crystal	symmetry	case	functional	remark	result	measured
Mg₇Sn	No. 187	-	OFR2	doubtful	electronic density of states near the Fermi level (within about 0.2 eV) 0.476 states/eV per atom	-
CoFe₃MnPd	No. 156	at 5 gigapascals	HSE06	-	net magnetization 2.5 μB per atom	-
tetragonal O₇Ru₂Sr₃	-	-2.4% (001) biaxial strain, out-of-plane dimension fixed	PBEsol	-	net magnetization 0.1 μB per atom	-
Ba₂CoLiN	No. 123	-	HSE06	without LO-TO splitting	highest phonon wavenumber at q = 0 (without LO–TO splitting) 720 cm⁻¹	-
LuSe₅	No. 63	(010) plane strained biaxially by +3%	TM	-	electronic density of states near the Fermi level (within about 0.4 eV) 0.568 states/eV per atom	-
Cu₇V	No. 225	-	HSE06	-	atomic volume 13 Å³ per atom	-
La₂Li₃O₆Y	No. 12	-	SevenNet-l3i5 (machine-learned potential)	without LO-TO splitting	highest phonon wavenumber at q = 0 (without LO–TO splitting) 842 cm⁻¹	-
Hf₂PdS₆	No. 2	-	r²SCAN+D3(BJ)	doubtful: two programs disagree under rev-vdW-DF2	hole eff. mass (directional harmonic avg.) 1.440 m₀	-
CrIr₆Zr	No. 123	-	PBEsol	-	electronic density of states near the Fermi level (within about 0.2 eV) 0.679 states/eV per atom; spin polarisation near the Fermi level 24.51 %; largest local spin magnetic moment μ_spin 0.890 Bohr magnetons	-
As₂CrMo	No. 26	at 4 gigapascals	PBEsol+DMFT	-	largest long-lived d-shell local moment in the paramagnetic state 0.877 Bohr magnetons; highest instantaneous on-site magnetic moment of the d electrons 2.172 Bohr magnetons; ratio of the quasiparticle effective mass to the band mass 1.593	-
F₆NiOs	No. 148	-	MACE-MPA-0 (machine-learned potential)	-	polycrystalline shear modulus in the Voigt-Reuss-Hill approximation 31.66 GPa; isotropic Young's modulus in the Voigt–Reuss–Hill (VRH) scheme 71.67 GPa; νH 0.132; isotropic aggregate VP 3.591 km s⁻¹; shear sound speed (polycrystalline) 2.338 km s⁻¹; Debye temperature from elastic constants 324.5 K	-
BrCsGeI₂	No. 47	-	r²SCAN	-	atomic volume 39 Å³ per atom	-
MnO₆Pb₂W	No. 12	parallel (FM) spin order	LDA+U	-	net magnetization 0.5 μB per atom	-
CoHf₄Zr	No. 123	ε_[001] = -2.4%, uniaxial	r²SCAN+SOC	-	electronic density of states near the Fermi level (within about 0.2 eV) 1.041 states/eV per atom	-
BeSeTeZn	No. 17	-	PET-OMAD-S (machine-learned potential)	-	atomic volume 22 Å³ per atom	-
Al₄Ba₂Ga₃Ge	No. 115	-	HSE06	-	electronic density of states near the Fermi level (within about 0.2 eV) 0.172 states/eV per atom	-
Ti2SSe3	Pm	-	r²SCAN+rVV10	-	calculated electronic band gap 0.0 eV	-
TiCoPtZn	F-43m	on the lattice of TiCoNiZn	r²SCAN	-	electronic density of states near the Fermi level (within about 0.2 eV) 0.298 states/eV per atom; average vF 4.235 10⁵ m/s; spin polarisation near the Fermi level 87.68 %; polycrystalline shear modulus in the Voigt-Reuss-Hill approximation 98.43 GPa; isotropic Young's modulus in the Voigt–Reuss–Hill (VRH) scheme 267.9 GPa; elastic stiffness constant C11 381.7 GPa	-
In₃MgSr₂	No. 8	-	r²SCAN+rVV10	-	atomic volume 30 Å³ per atom	-
Al₅NiTi₄	No. 123	-	optB88-vdW	doubtful: it includes the strain energy of another functional's geometry	enthalpy of formation -0.5 eV atom⁻¹	-
Fe₁₄MnSi	No. 65	under uniaxial strain of +2.25% in the [100] direction, other dimensions fixed	PBEsol	-	electronic density of states near the Fermi level (within about 0.4 eV) 1.026 states/eV per atom; spin polarisation near the Fermi level 25.13 %; largest local spin magnetic moment μ_spin 2.292 Bohr magnetons; σ (uniaxial, tension positive) 6.291 GPa	-
C₂GeNb	No. 156	-	LDA	-	calculated electronic band gap 0.0 eV	-
Fe₈MnPd₄Ru₃	No. 99	-	MACE-MPA-0 (machine-learned potential)	-	elastic stiffness constant C44 109.3 GPa; νH 0.280; isotropic aggregate VP 5.152 km s⁻¹; shear sound speed (polycrystalline) 2.849 km s⁻¹; Debye temperature from elastic constants 399.0 K	-
AsBrS	No. 2	-	vdW-DF	doubtful: the cells may differ in a second way, such as a distortion that only some of them made, so their differences needn't come from the stated change	hole eff. mass (directional harmonic avg.) 1.032 m₀	-
F₈Na₃Ta	No. 15	(100) plane strained biaxially by +2%	r²SCAN	-	atomic volume 12 Å³ per atom	unstrained F8Na3Ta (C2/c): volume = 12.42 Å³/atom (diffraction)
HfN₂Zn	No. 156	-	r²SCAN+D3(BJ)-ATM	-	enthalpy of formation -1.2 eV atom⁻¹	-
N₆VW₅	No. 156	-	PBEsol	-	lowest zone-centre optic mode frequency (negative when imaginary) 16.62 cm⁻¹	-
InIr₂Mo	No. 123	same cell size and shape as MgMoIr₂	LDA	-	electronic density of states near the Fermi level (within about 0.2 eV) 0.454 states/eV per atom; average vF 6.357 10⁵ m/s	-
FeIn₅Pd₄	No. 123	-	SevenNet-l3i5 (machine-learned potential)	-	enthalpy of formation -0.3 eV atom⁻¹	-
Ir₃MoSc₄	No. 139	-	rev-vdW-DF2	-	electronic density of states near the Fermi level (within about 0.2 eV) 0.995 states/eV per atom	-
PtSbU	No. 194	-	r²SCAN	doubtful	bulk modulus B 124 GPa	-
tetragonal LiO₂Y	-	-	MACE-MPA-0 (machine-learned potential)	without LO-TO splitting	highest phonon wavenumber at q = 0 (without LO–TO splitting) 473 cm⁻¹	-